First-principles data

r²SCAN predicts that NaSbF6 (space group Fm-3m) (at 1.5 GPa) has an a-axis length of 8.152 Å, a crystallographic density D_x of 3.172 g/cm3, a mean nearest-neighbor separation of 1.925 Å, a minimum first-shell distance around F of 1.887 Å and a maximum first-shell F–neighbour separation r_max of 1.887 Å. Experimentally, NaSbF6 (NaSbF6 type, cubic, Fm-3m) at ambient pressure has a = 8.184 Å.
PBEsol gives antifluorite K2Se (at 1 GPa) a mean atomic volume of 35 Å³ per atom. In the lab, K2Se (Fm-3m) at ambient pressure shows a volume of 37.69 Å³/atom (diffraction).
PBEsol predicts that 3C-SiC (space group F-43m) (at 9 GPa) has a mean atomic volume of 10 Å³ per atom. As measured, SiC (F-43m) at ambient pressure has a volume of 10.35 Å³/atom (diffraction).
LDA gives MgInAlO4 (space group R3m) (on the lattice of CdInAlO4) a calculated direct gap E_g,dir of 2.263 eV.
LDA predicts that CdMgTe2 (space group P3m1) has a calculated direct gap E_g,dir of 1.295 eV.
PBEsol gives B2AsSb (space group R3m) (uniaxially strained by +1.5% along [0001]) a polycrystalline P-wave velocity of 6.566 km/s, a shear sound speed (polycrystalline) of 4.183 km/s and a θ_D from elastic constants of 544.5 K.
r²SCAN gives beta-AlCo a mean atomic volume of 11 Å³ per atom.
r²SCAN predicts that CaCN2 (space group R-3m) has a mean atomic volume of 15 Å³ per atom. Experiment gives it a volume of 14.54 Å³/atom (diffraction).
PBE gives D022 Ga3Ta (constrained to the TaAl3 lattice) (remark: doubtful) an avg. Fermi velocity v_F of 3.646 10⁵ m/s.
r²SCAN predicts that Al2CuCo (space group Fm-3m) has a bulk modulus B_0 of 165 GPa.
PBEsol gives SiSe2 (space group P41212) a calculated direct gap E_g,dir of 2.029 eV.
r²SCAN gives AgAlS2 (space group P3m1) (+1.5% uniaxial strain along [0001], other dimensions held) a calculated direct gap E_g,dir of 2.199 eV. Measurements on unstrained AgAlS2 (chalcopyrite, I-42d) find a band gap of 3.13 eV.